First-principles data

| Crystal | Space group | System | Functional | Remark | Result | observed |
|---|---|---|---|---|---|---|
| ZrSn3S8 | - | 2D sheet | HSE06@PBE | - | calculated E_gap 1.70 eV | - |
| tetragonal Pb3Ti2SnO9 | #123 | - | revPBE | - | average volume per atom 13.3 A^3/atom | - |
| zinc-blende ZnS | - | under 3 GPa | PBE | - | average volume per atom 19.4 A^3/atom | ZnS (F-43m) at ambient pressure: volume = 20.51 Å³/atom (diffraction) |
| Al3FeCo2Ni2 | I4mm | - | LDA | - | calculated E_gap 0.00 eV | - |
| tetragonal WTeMo2O12 | #107 | - | PBEsol | doubtful: it includes the strain energy of another functional's geometry | ΔHf -1.57 eV atom⁻¹ | - |
| monoclinic ordered Hf0.75Zr0.25S2 | #12 | +1.6% uniaxial strain parallel to [001] | LDA | - | calculated E_gap 0.61 eV | - |
| InGa2P2As | P3m1 | - | PET-MAD-S 1.6 (machine-learned potential) | without LO-TO splitting | ω_max(Γ) 356 1/cm | - |
| tetragonal cadmium ferrite | #141 | sheared by +3% between the [110] and [001] axes | r2SCAN | - | average nearest-neighbour interatomic distance 2.047 angstrom; shortest O nearest-neighbour distance 2.026 angstrom; first-shell O bond distance (max.) 2.160 angstrom | - |